DFT-PBEsol run on GaAlNP (P222₁, No. 17) finished: volume = 15.1 Å³ per atom
PET-OMat-S+D3(BJ) (machine-learned potential) run on H₃SBr (R3m, No. 160), +3% uniaxial strain along [1-100] finished: volume = 14.9 Å³ per atom
DFT (r2SCAN) run on Mg₆In₂N (Fm3̄m, No. 225) finished: volume = 19.0 Å³ per atom
DFT-PBEsol run on Mg₃Sr (Fm3̄m, No. 225) finished: volume = 27.5 Å³ per atom
DFT (LDA) run on W₃Li₂ (I4/mmm, No. 139) finished: volume = 15.0 Å³ per atom
HISS run on Zr₃Cd (Pm3̄m, No. 221) finished: volume = 22.2 Å³ per atom
DFT (LDA) run on LiVOsGe (F-43m) finished: volume = 12.6 Å³ per atom
DFT-PBEsol run on CoPt8 (I4/mmm), -0.75% biaxial strain in the (001) plane finished: volume = 14.5 Å³ per atom
DFT-PBEsol run on Ba₂Ga (I4/mcm, No. 140) finished: volume = 40.9 Å³ per atom
DFT (r2SCAN) run on Ga₄AlAs₃N₂ (C2, No. 5), at 16 GPa finished: volume = 15.3 Å³ per atom
hybrid DFT (HSE06) run on La₂Lu₂S₄TeSe (C2, No. 5) finished: volume = 30.9 Å³ per atom
DFT-PBEsol run on Sr₂SnSiGe (Pm, No. 6) finished: volume = 26.7 Å³ per atom
TM run on CaSe₃ (Cmcm, No. 63) finished: volume = 25.9 Å³ per atom
r2SCAN+rVV10 run on CoPdGe₂Si₂ (R3̄m, No. 166) finished: volume = 15.1 Å³ per atom
AM05 run on W₃Fe (Fm3̄m, No. 225) (remark: not the ground state) finished: volume = 14.5 Å³ per atom
MACE-MPA-0 (machine-learned potential) run on Ca₂PtGaO₆ (R3̄, No. 148) finished: volume = 11.8 Å³ per atom
DFT (r2SCAN) run on Pd₅GaP (P4/mmm, No. 123) finished: volume = 14.8 Å³ per atom
DFT-PBEsol run on TaPt (Pmma, No. 51) finished: volume = 15.9 Å³ per atom
HSE06+D3(BJ) run on HfZrTiTe6 (P3m1) finished: volume = 26.7 Å³ per atom
DFT (r2SCAN) run on MgSO4 (Cmcm) finished: volume = 10.9 Å³ per atom [experiment: volume 11.03 Å³/atom (300 K, diffraction)]
DFT-PBEsol run on Al₅As₂Sb₃ (R3m, No. 160) finished: volume = 26.6 Å³ per atom
rVV10 run on CrFe₄Pt (F4̄3m, No. 216) (remark: doubtful) finished: volume = 12.6 Å³ per atom
DFT (r2SCAN) run on Ge₅SSeTe₃ (Cm, No. 8) finished: volume = 25.9 Å³ per atom
PET-MAD-S 1.6+D3(BJ) (machine-learned potential) run on SrZnO₂ (Pnma, No. 62) finished: volume = 13.5 Å³ per atom [experiment: volume 13.90 Å³/atom (diffraction)]
LAK run on Hf₂GeN (P6₃/mmc, No. 194), -2.4% biaxial strain in the (0001) plane finished: volume = 15.1 Å³ per atom
Stillinger-Weber (force field) run on Cd₃Hg₃S₄Te₂ (P3m1, No. 156) finished: volume = 27.5 Å³ per atom
vdW-DF3-opt1 run on GaAl₃N₄ (R3m, No. 160), at 8 GPa finished: volume = 10.4 Å³ per atom
SevenNet-0 (machine-learned potential) run on CaPdF5 (C2/c) finished: volume = 16.0 Å³ per atom
AM05 run on SnIn₂GeN₄ (I4̄2m, No. 121) finished: volume = 15.4 Å³ per atom
DFT-PBEsol run on Na8Se3O (Pm-3m) finished: volume = 22.8 Å³ per atom
DFT-PBEsol run on WTaGe2Si2 (Amm2) finished: volume = 14.6 Å³ per atom
PET-OMat-S (machine-learned potential) run on TiNbMoZn (P4mm, No. 99) finished: volume = 16.3 Å³ per atom